Calculated properties

compound	symmetry	system	measured	functional	result
ordered SrI0.5Cl1.5	Pn-3m	-	-	r2SCAN+rVV10	magnetization M 0.00 μ_B/atom
K2AgAsBr6	Fm-3m	-	-	HSE	theoretical energy gap 1.31 eV
CdAl2Se4	Fd-3m	-	-	at 0 K, the Pockels tensor	largest linear electro-optic coefficient at constant strain 0.00 pm/V; max. n³r^S/ε (ε parallel to the field) 0.00 pm/V; clamped n³r along the optimal direction 0.0 pm/V
LiTc3Pd2	P-6m2	-	-	r²SCAN	Allen-Dynes logarithmic average frequency ωln calculated with the r2SCAN functional 17.2 meV; intrinsic London penetration depth calculated with r²SCAN 49 nm; r2SCAN superconducting coherence length in the clean limit 16 nm; relative width of the superconducting gap distribution on the Fermi surface (r2SCAN functional) 64 %; electron–phonon coupling constant times mean square phonon energy in r2SCAN 408 meV²
SnF2	C2/m	-	SnF2 (C2/c): formation enthalpy = -648.5 kJ/mol (298.15 K); SnF2 (P212121): volume = 18.11 Å³/atom (diffraction)	a learned potential, on a structure that the potential relaxed and DFT didn't	volume after relaxation with a machine-learning interatomic potential instead of DFT 17.67 A^3/atom; E_f (MLIP energy and geometry, not DFT-relaxed) -2.328 eV per atom; machine-learned force field energy above the hull of competing phases (MLFF-optimised geometry, not optimised by DFT) 39 meV atom⁻¹
LiRhF4	P21/c	-	-	HSE	theoretical Eg (direct) 3.14 eV
LuAl3(BO3)4	R32	temperature: 300	-	r²SCAN	lattice contribution to the c-axis thermal conductivity at 300 K from Boltzmann transport theory at the r2SCAN level 10.15 W/(m·K)
BiNbO4 (bismuth niobate)	P2/c	temperature: 300	-	Boltzmann equation in PET-OMAD (on a structure that the potential relaxed and DFT didn't)	orientationally averaged κph at T = 300 K from the BTE with MLIP force constants 2.10 W/(m·K); largest eigenvalue of the κl tensor at 300 K (MLIP + BTE) 2.70 W/(m·K); Boltzmann-transport lattice thermal conductivity κl along the poorest-conducting direction at 300 K from a machine-learned force field 1.60 W/(m·K); κph anisotropy ratio (max/min, 300 K, MLFF + BTE) 1.74; isotopically pure mean κL at 300 K (MLIP, BTE) 2.10 W/(m·K); average phonon linewidth-to-frequency ratio at 300 K from the Boltzmann transport equation with a machine-learned interatomic potential 5.5 %
KNa5Te2F2	P4/mmm	-	-	r²SCAN	theoretical Eg (direct) 2.73 eV
WMoO6	Pc	-	-	r2SCAN+rVV10	formation energy -2.20 eV per atom
CaAu	Pnma	-	-	r²SCAN	magnetization M 0.00 μ_B/atom
KIrCdH6	F-43m	-	-	vdW-DF3-opt2	cell volume per atom 10.6 A^3/atom
BaGe2 (barium digermanide)	P6/mmm	-	-	r²SCAN	width of the photon-energy interval showing hyperbolic behaviour 0.00 eV; C* 7; L* 69; color coordinate a* -7; yellowness (b*) -1; minimum plasma frequency over polarization directions 2.91 eV
Cs2GeTe2S	C2/m	-	-	r2SCAN+rVV10	crystal density 4.34 g/cm3; E_compound − E_competing phases 17 meV atom⁻¹; cohesive energy Ec 3.20 eV per atom
Tl2MgHfS4	C2/c	-	-	r2SCAN+rVV10	me* 0.64 m₀
TiTa2Se6	P-31m	-	-	optB86b-vdW	magnetization M 0.00 μ_B/atom